C2H9FeNO7P2 (P-1): calculated and measured properties

Volume. Experiment gives 9.15 Å³/atom (293 K, diffraction). Calculations give 8.92 Å³/atom with r2SCAN+U+rVV10.